crystal; space group; case; functional; remark; result; experiment
orthorhombic TiScN; Pnma; (100)-oriented surface, slab thickness = 5.3 Å; PET-OMAD-S (machine-learned potential); doubtful: the cells may differ in a second way, such as a distortion that only some of them made, so their differences needn't come from the stated change; surface energy per unit area 1.65 J m⁻²; -
hexagonal Ca₃SeC₃; P6̄m2; -; sX-LDA; -; calculated direct gap E_g,dir 2.183 eV; -
tetragonal cesium silver indium chloride; I4/mmm; substitutional sulfur on the chlorine site, sublattice concentration 1/18; PBEsol; -; "total spin magnetic moment of the cell 0.992 μ_B; maximum spin magnetic moment on a single atom 0.452 μ_B"; -
trigonal W₃NbS₃Se₅; P3m1; substitutional phosphorus on the sulfur site (site 1 of 3), sublattice concentration 1/9; PET-OMat-S (machine-learned potential); doubtful: it includes the strain energy of another functional's geometry; substitutional energy 1.32 eV; -
rhombohedral FeCuSb; R3̄m; substitutional palladium on the copper site (6-fold site), sublattice concentration 1/8; PBEsol+DMFT; -; "max. long-lived d moment (PM state) 1.200 μ_B; largest instantaneous d-electron local moment 2.058 μ_B"; -
triclinic Sn₂Si₅Ge₇; P1; neutral germanium vacancy (site 7 of 7), vs. pure elements, 28 atoms/cell; HSE06; doubtful: it includes the strain energy of another functional's geometry; formation energy E_f 2.78 eV; -
tetragonal PtTiBa; P4/nmm; (100)-oriented surface, slab thickness = 11.3 Å; r2SCAN; -; WF 2.73 eV; -
Mn2CoIn; F-43m; -; r2SCAN; doubtful; unit cell dimension a 6.208 Å; a = 6.142 Å (polycrystal, powder XRD)
orthorhombic titanium orthosilicate; Cmmm; (010)-oriented surface, slab thickness = 9.4 Å; r2SCAN; -; electron affinity χ 6.67 eV; -
MgZnSSe; P63mc; neutral S vacancy, 32-atom cell, from the pure elements; MS1; doubtful: it includes the strain energy of another functional's geometry; formation energy E_f 4.09 eV; -
rhombohedral RhLiNa₂Cl₆; R3; neutral rhodium self-interstitial, 30-atom supercell; r2SCAN; -; displacement d_max of the most displaced host atom 0.573 Å; -
Ba3Fe3Si2TaO14; P321; neutral Fe vacancy, 46-atom cell; AM05; not the ground state; "total spin magnetic moment of the cell 22 μ_B; maximum spin magnetic moment on a single atom 3.973 μ_B"; -